1. cubic PbCsCl3, (111) biaxial strain, ε = +0.8%: PBE mean atomic volume 37 Å³ per atom [observed: unstrained PbCsCl3 (Pm-3m): volume 35.22 Å³/atom (diffraction)]
2. TaScO4 [P-4m2, No. 115]: PBEsol mean atomic volume 10 Å³ per atom
3. TiSi2O6 [C222, No. 21], external pressure of 3 GPa: PET-OMAD-S (machine-learned potential) mean atomic volume 15 Å³ per atom
4. AuCdGe8 [Cmmm]: RPBE mean atomic volume 23 Å³ per atom
5. AlSc2InN4 [P2/m, No. 10]: PET-OMAD-S (machine-learned potential) mean atomic volume 11 Å³ per atom
6. Pd10LaNa [P6/mmm, No. 191]: PBEsol mean atomic volume 18 Å³ per atom
7. CuCdO2 [R3m, No. 160]: WC mean atomic volume 13 Å³ per atom
8. BN [Fmm2, No. 42], [010] axis strained uniaxially by -1%: GFN1-xTB (tight binding) mean atomic volume 9 Å³ per atom [observed: unstrained BN (F-43m): volume 5.91 Å³/atom (diffraction)]